Computed values

Formula	Space group	System	Theory	Remark	Result	measured
Zn2Pd9W	P4/mmm	-	hybrid DFT (HSE06)	-	density of electronic states g(E) within roughly 0.4 eV on either side of the Fermi level 0.405 states/eV per atom; modulus of rigidity (Hill average) 69.48 GPa; Hill Young's modulus EH 183.7 GPa; single-crystal elastic constant C11 241.2 GPa; single-crystal elastic constant C12 142.1 GPa; single-crystal elastic constant C13 142.0 GPa	-
Al2GaB2As5(11-20) surface	R3m	3.8 Å film	DFT (r2SCAN)	-	computed smallest valence-to-conduction band gap at the same k-point 1.494 eV	-
Al11FeLa	P-1	-	DFT-LDA	-	density of electronic states g(E) within roughly 0.4 eV on either side of the Fermi level 0.467 states/eV per atom	-
CoRuLaB2(100) surface	I-4m2	7.5 Å film	hybrid DFT (HSE06)	-	density of electronic states g(E) within roughly 0.2 eV on either side of the Fermi level 0.354 states/eV per atom	-
VZnF5	C2/c	neutral F monovacancy (site 2 of 3), 28-atom cell	optB88-vdW	-	net magnetic moment of the simulation cell (spin only) 9 μ_B; maximum local spin moment 2.449 μ_B	-
HgSe	Pmmn	(100) surface, 8.7 Å film	DFT-LDA	doubtful: it includes the strain energy of another functional's geometry	surface energy 0.28 J m⁻²	-
Mg2Rh3Si	Cmmm	(010) surface, 6.3 Å film	DFT (r2SCAN)	-	surface energy 1.89 J m⁻²	-
Al5NiPd4(110) surface	P4/mmm	4.2 Å film	BEEF-vdW	-	density of electronic states g(E) within roughly 0.2 eV on either side of the Fermi level 0.540 states/eV per atom	-
InHg2AgTe4	I-42m	Sb atom occupying a Te lattice site, 1 in 16	GAM	doubtful: it includes the strain energy of another functional's geometry	substitution energy 1.06 eV	-
Pd2Se3	Cmcm	sheet, 2 layers	GW (G₀W₀@r²SCAN)	-	computed smallest valence-to-conduction band gap at the same k-point 1.168 eV	-
Ag4Sn	I4/m	(110) surface, 4.6 Å film	DFT (r2SCAN)	-	average nearest-neighbor distance ⟨dNN⟩ 2.845 Å; film thickness t from the outermost nuclear positions 3.272 Å; min. internuclear distance 2.842 Å	-
SnCu2Au2	P4/mbm	neutral Au monovacancy, 30-atom cell, from the pure elements	DFT (r2SCAN)	doubtful	formation energy E_f 0.72 eV	-
ordered Mg0.5Hg0.5S(010) surface	Cm	5.7 Å film	PET-OMAD-S (machine-learned potential)	-	surface energy 0.36 J m⁻²	-
ordered AlAs0.5Sb0.5	Cm	neutral Al monovacancy (next to 1 Al, 2 As and 4 Sb), 32-atom cell, from the pure elements	OFR2	doubtful: it includes the strain energy of another functional's geometry	formation energy E_f 0.68 eV	-
Sr2P	R-3m	-	DFT (r2SCAN)	-	unit cell dimension a 4.460 Å; c-axis length 22.42 Å; density 2.659 g/cc; average nearest-neighbor distance ⟨dNN⟩ 3.011 Å; min. internuclear distance 3.011 Å	-
Cu5Pd2Rh(100) surface	I4/mmm	9.5 Å film	DFT (r2SCAN)	-	average nearest-neighbor distance ⟨dNN⟩ 2.519 Å; film thickness t from the outermost nuclear positions 7.819 Å; min. internuclear distance 2.452 Å	-
BaMnN3	-	(100) film, about 8 Å thick (on the ordered crystal's own axes), with Tc for the outermost Mn	DFT (PBEsol)	-	workfunction 3.82 eV	-
Sb2Se2Te	R-3m	Ru atom occupying a Sb lattice site, 1 in 14	PBEsol+DMFT	-	max. long-lived d moment (PM state) 0.220 μ_B; largest unscreened (instantaneous) d-shell local moment 1.326 μ_B	-
SnCu3	P63/mmc	Fe atom occupying a Sn lattice site, 1 in 6	DFT (r2SCAN)	-	unit cell dimension a 5.412 Å; c-axis length 4.310 Å; average nearest-neighbor distance at the 12-coordinate dopant site 2.625 Å; volumetric strain based on volume per atom -2.731 %	-
SnHf3O8	P2	-	DFT (r2SCAN)	doubtful	directionally averaged hole effective mass (harmonic mean) 2.281 mₑ	-
Fe3Co3Pt2Ni2	P4mm	-	DFT (r2SCAN)	-	computed electronic band gap 0.00 eV	-
Y2Pd2Cu3	C2/m	(100) surface, 8.9 Å film	DFT (PBEsol)	-	density of electronic states g(E) within roughly 0.2 eV on either side of the Fermi level 0.533 states/eV per atom	-
RuMo5Nb6	Immm	-	hybrid DFT (HSE06)	-	density of electronic states g(E) within roughly 0.4 eV on either side of the Fermi level 0.504 states/eV per atom	-
Ti2Co3Ge	P63/mmc	As substituting for Ge, 1 in 6	SevenNet-l3i5 (machine-learned potential)	-	substitution energy -0.17 eV	-
Cd2NaCsSb2	P-3m1	Bi atom occupying a Sb lattice site, 1 in 8	DFT (r2SCAN)	-	unit cell dimension a 4.892 Å; c-axis length 9.587 Å; average nearest-neighbor distance at the 3-coordinate dopant site 2.931 Å; volumetric strain based on volume per atom 0.741 %	-
Pt2RuNb	P4/mmm	Cu atom occupying a Pt lattice site, 25% Cu	DFT (r2SCAN)	-	density of electronic states g(E) within roughly 0.4 eV on either side of the Fermi level 0.420 states/eV per atom	-
MnTa3Se8	Imm2	P atom occupying a Se lattice site (site 4 of 4), 1 in 16	rVV10	not the ground state	density of electronic states g(E) within roughly 0.4 eV on either side of the Fermi level 0.521 states/eV per atom; degree of spin polarisation around EF -7.86 %; net magnetic moment of the simulation cell (spin only) 3.375 μ_B; maximum local spin moment 2.003 μ_B	-
Pt4GeSi	P4/mmm	neutral Si vacancy, 24-atom cell	hybrid DFT (HSE06)	-	density of electronic states g(E) within roughly 0.4 eV on either side of the Fermi level 0.278 states/eV per atom	-
CeCu2Si2	I4/mmm	-	DFT (PBEsol)	-	computed electronic band gap 0.00 eV	band gap 0 eV (a metal, no gap)
Sr2YSbO6	P21/c	(010) surface, 8.8 Å film	MACE-MPA-0 (machine-learned potential)	-	surface energy 1.16 J m⁻²	-
La2CaP(11-20) surface	R-3m	6.0 Å film	r²SCAN+SOC	-	density of electronic states g(E) within roughly 0.2 eV on either side of the Fermi level 1.451 states/eV per atom	-
IrAsTe(001) surface	P21/c	12.4 Å film	DFT-LDA	-	computed electronic band gap 0.16 eV	-